{"formula": "La2Mn2O3Se2", "sg": "I4/mmm", "case": "spins alternating (101) planes", "xc": "DFT (PBE)", "largest spin moment on one atom [μB]": 4.143, "energy relative to the ferromagnetic start [meV per Mn atom]": -259.0, "lab value": "La2Mn2O3Se2 (I4/mmm): ordered moment = 4.147 μB (for Mn, 6 K, neutron powder diffraction)"}
{"formula": "K2MnO2 (potassium manganese oxide)", "sg": "Ibam, orthorhombic", "xc": "DFT (r2SCAN)", "largest spin moment on one atom [μB]": 4.310}